Simulation summary

| crystal | space group | experimental value | theory | result |
|---|---|---|---|---|
| CuBiSCl2 | Cmcm, #63 | - | r²SCAN | ΔH_f -0.73 eV atom⁻¹ |
| Cu2SiSe3 | Cc | - | r²SCAN | atomic volume 20.7 A^3/atom |
| Au3CuMn5 | Amm2, #38 | - | r²SCAN | ΔH_f -0.27 eV atom⁻¹ |
| Mn3V3B2C | P-62m, #189 | - | GGA-PBE | magnetization M 0.00 μB per atom |
| LiV2O4H | P21/m, #11 | - | r²SCAN+U+rVV10 | calculated density 4.04 g cm⁻³; energy relative to competing phases 29 meV/atom |
| NiKCl3 | Pm-3m, #221 | - | r²SCAN+U+rVV10 | largest site-resolved magnetic moment 1.63 μ_B; saturation magnetic polarisation J_s 0.00 T; ferromagnetic stabilization energy relative to the lowest competing magnetic order -149.3 meV per magnetic atom |
| Ra2RbSbBr2 | P63/mmc, #194 | - | r²SCAN+rVV10 | computed band gap 0.94 eV |
| Al2Pt5Y | I4/mmm, #139 | - | r²SCAN | magnetization M 0.00 μB per atom |
| CoTeS8 | P1, #1 | - | GGA-PBE | ΔH_f -0.06 eV atom⁻¹ |
| NiMnO2 | R-3m | - | r²SCAN+U | largest site-resolved magnetic moment 4.20 μ_B; saturation magnetic polarisation J_s 0.00 T; ferromagnetic stabilization energy relative to the lowest competing magnetic order -93 meV per magnetic atom |
| TcLaKO4 | P4/nmm, #129 | - | r²SCAN+rVV10 | calculated density 5.55 g cm⁻³; energy relative to competing phases -7 meV/atom; atomization energy per atom 5.82 eV atom⁻¹ |
| Pb3Mg3TeO14P2 | P321, #150 | volume = 13.88 Å³/atom (296 K, diffraction) | r²SCAN+rVV10 | atomic volume 13.7 A^3/atom |
| TmMn6Fe6 | Cm | - | r²SCAN | atomic volume 13.8 A^3/atom |
| PbTl2Rh3 | P6/mmm, #191 | - | GGA-PBEsol | atomic volume 20.4 A^3/atom |
| ThCs2O3 | Immm, #71 | - | r²SCAN+rVV10 | magnetization M 0.00 μB per atom |
| HCl2O2I | P21, #4 | - | r²SCAN+D4 | ΔH_f -0.12 eV atom⁻¹ |
| Cr2CuKSe4 | C2, #5 | - | r²SCAN | atomic volume 20.8 A^3/atom |
| KB2F7 | R-3m, #166 | - | PBE0 | computed band gap 10.58 eV |
| KCu3Te3 | Fmmm | - | r²SCAN+rVV10 | atomic volume 26.3 A^3/atom |
| CrF2 | C2/m, #12 | CrF2 (P21/c): density = 3.79 g/cm³ (298 K), cohesive energy = 4.75 eV per atom (heats of formation) | GGA-PBE | calculated density 3.01 g cm⁻³; atomization energy per atom 4.30 eV atom⁻¹ |
| PbIrLi2 | F-43m, #216 | - | r²SCAN | atomic volume 16.2 A^3/atom |
| MnLaSrO4 | I4mm, #107 | - | r²SCAN+U | ΔH_f -3.03 eV atom⁻¹ |
| YGe2SbSe6 | R3, #146 | - | rev-vdW-DF2 | computed isolated monolayer bandgap 1.39 eV |
| CaGe3Br8 | R-3m, #166 | - | HSE | computed smallest direct band-gap energy E_g,dir 3.06 eV |
| MnCoLa2O6 | P21/c, #14 | - | r²SCAN+U | size of the bipolar splitting 0.00 eV |
| VTiCN | P4/mmm, #123 | - | r²SCAN | largest site-resolved magnetic moment 0.76 μ_B; saturation magnetic polarisation J_s 0.00 T; spin polarization ratio at the Fermi energy (absolute value) 0.0 %; ferromagnetic stabilization energy relative to the lowest competing magnetic order -45 meV per magnetic atom |
| α-Na3PS4 | - | band gap = 4.05 eV (powder, UV-vis diffuse reflectance); Na3PS4 (cubic, I-43m): density = 2.2 g/cm³ (approximate value) | HSE | computed smallest direct band-gap energy E_g,dir 3.44 eV; calculated density 2.19 g cm⁻³; energy relative to competing phases -44 meV/atom |
| K2FeAuCl6 | P21/c | - | r²SCAN+rVV10 | largest site-resolved magnetic moment 3.94 μ_B; saturation magnetic polarisation J_s 0.00 T; ferromagnetic stabilization energy relative to the lowest competing magnetic order -9 meV per magnetic atom |
| TcCrBa2O6 | Fm-3m, #225 | - | r²SCAN+U | ΔH_f -2.59 eV atom⁻¹ |
| Sr2GeTcO6 | P4/mmm | - | r²SCAN linear response, Monte Carlo | AFM transition temperature T_N from linear-response J_ij 584 K |
| TaMn2CoO6 | P1, #1 | - | r²SCAN | atomic volume 10.9 A^3/atom |
| HgPbCs2Cl6 | C2/m, #12 | - | r²SCAN+rVV10 | computed band gap 2.29 eV |